[DFT-HSE06] BaAlBO3F2 [P6_3/m, no. 176], at a pressure of 8 GPa: computed electronic band gap = 8.99 eV [experimental value: BaAlBO3F2 (P-62c) at ambient pressure: optical gap 7.52 eV (UV absorption edge)]
[DFT-PBEsol] Bi2GeN [P6_3/mmc, no. 194], in the unit cell of Sc2GeN: computed electronic band gap = 0.00 eV
[SCAN] lanthanum bismuthide [P4/mmm, no. 123], at a pressure of 6 GPa: computed electronic band gap = 0.00 eV [experimental value: LaBi (NaCl type, Fm-3m) at ambient pressure: band gap 0 eV (a metal, no gap)]
[DFT-HSE06] PdIn2Br4Cl2 [I4/mmm, no. 139]: computed electronic band gap = 0.87 eV
[GLLB-SC] tetragonal BaCu2S2, uniaxially strained by +1.5% along [110], zero transverse strain: computed electronic band gap = 2.05 eV [experimental value: unstrained BaCu2S2 (phase not stated): band gap 2.3 eV]
[DFT-r2SCAN] InGa5Sb3As3 [Pmm2]: computed electronic band gap = 0.00 eV
[r2SCAN+rVV10] Ge2Si3C7 [Amm2, no. 38], at a pressure of 2 GPa: computed electronic band gap = 0.00 eV
[PBEsol+SOC] Y2Sc2O [P4/mmm], at 8 GPa: computed electronic band gap = 0.00 eV
[DFT-HSE06] Sr3NiPtO6 [R-3c, no. 167]: computed electronic band gap = 4.12 eV
[M05-2X] PbNiC2O6 [R-3m, no. 166], at a pressure of 7.5 GPa (remark: doubtful: the k-points may have missed a band edge, or a crossing of bands): computed electronic band gap = 7.71 eV
[DFT-PBEsol] Mo5Ga2C3 [R-3m, no. 166]: computed electronic band gap = 0.00 eV
[WC] Mn2Ge [P6_3/mmc, no. 194], magnetic ordering: ferromagnetic: computed electronic band gap = 0.00 eV
[DFT-r2SCAN] Sc2Pd3Ag [P4mm, no. 99], -2% (001) biaxial strain: computed electronic band gap = 0.00 eV
[DFT-HSE06] HfNiGeSi [P4/nmm, no. 129]: computed electronic band gap = 0.00 eV
[EV93] Ca3In4O9 [R32, no. 155]: computed electronic band gap = 2.21 eV
[GW (G0W0 from PBEsol)] Li2RhGa [F-43m, no. 216], +1.2% (001) biaxial strain: computed electronic band gap = 0.00 eV
[DFT-PBEsol] Ni2CuAl5 [Imm2, no. 44]: computed electronic band gap = 0.00 eV
[DFT-HSE06] Ti3Pd2PtGe2Si [Amm2]: computed electronic band gap = 0.00 eV
[DFT-r2SCAN] Sc4TiMnCu6 [P-3m1]: computed electronic band gap = 0.00 eV
[r2SCAN+rVV10] Ge3NO4F3 [R3, no. 146]: computed electronic band gap = 1.97 eV
[DFT-HSE06] Bi3RuSc2O9 [P-3m1], on the lattice of Bi3RuFe2O9: computed electronic band gap = 0.00 eV
[MN12-SX] Na2PdBr6 [R-3, no. 148]: computed electronic band gap = 1.78 eV
[DFT-HSE06] Mg3S2Te [P63mc]: computed electronic band gap = 2.33 eV
[r2SCAN+D3(BJ)] Ga2Se2Te [I4_1md, no. 109], -1.5% (001) biaxial strain: computed electronic band gap = 2.10 eV